First-principles data

Crystal, Symmetry, Theory, Remark, Result, observed
Na2FeGeS4, I-4, DFT-r2SCAN, -, ρ_calc 2.73 g/cm^3; formation energy ΔEcp relative to the most competing phases 14 meV atom⁻¹; cohesive energy of the solid 3.69 eV/atom, -
Li3RhCd3Ge, Pmm2, DFT-r2SCAN, -, formation energy per atom -0.31 eV/atom, -
Cd2Sb3Br, C2/c, r²SCAN+rVV10, -, ρ_calc 5.78 g/cm^3; formation energy ΔEcp relative to the most competing phases 20 meV atom⁻¹; cohesive energy of the solid 2.37 eV/atom, -
CuFe3O6, R3, r²SCAN+U, -, maximum on-site magnetic moment 3.90 μ_B; Js 0.35 T; energy change from FM to the most stable non-FM ordering -129 meV per magnetic atom, -
ZnGaAsTe, Pmn2_1, DFT-HSE06, -, theoretical direct gap Eg^dir 1.53 eV, -
MgP4, P2_1/c, diffusion Monte Carlo on cohesion (with LDA's fixed nodes), -, atomisation energy per atom calculated with diffusion QMC 3.39 eV/atom, -
scheelite-type RbIO4, -, G0W0 with spin-orbit coupling, -, theoretical energy gap 6.08 eV, -
ordered PdSe0.5S1.5, P1, r²SCAN+rVV10, -, total magnetic moment per atom 0.00 μ_B/atom, -
Na2LiScO2(N3)2, C2/m, r²SCANh, -, total magnetic moment per atom 0.00 μ_B/atom, -
PrBS3, P-1, DFT-r2SCAN, 4f moments left out, total magnetic moment per atom 0.00 μ_B/atom, -
Li3EuTlPb, P-6m2, "the learned potential PET-OMATPES, at its own relaxed structure and not DFT's", -, atomic volume predicted by a machine-learning interatomic potential 24.63 Å³/atom; MLIP formation energy -0.385 eV/atom; energy with respect to competing phases using a machine-learning interatomic potential 81 meV atom⁻¹, -
CrVO4, I41md, DFT-r2SCAN, -, atomic volume 9.7 Å³/atom, CrVO4 (Cmcm): volume = 11.38 Å³/atom (diffraction)